Calculations on Zr2Co (I4/mcm, #140) with TPSS (remark: doubtful: it includes the strain energy of another functional's geometry) yield a formation energy from the elements of -0.3 eV/atom. In experiments on Zr2Co (I4/mcm), the formation enthalpy is -79.19 kJ/mol (298 K, direct synthesis calorimetry).

Calculations on InGaS2 (Ima2, #46) with OFR2 yield a cell volume per atom of 23 Å³ per atom.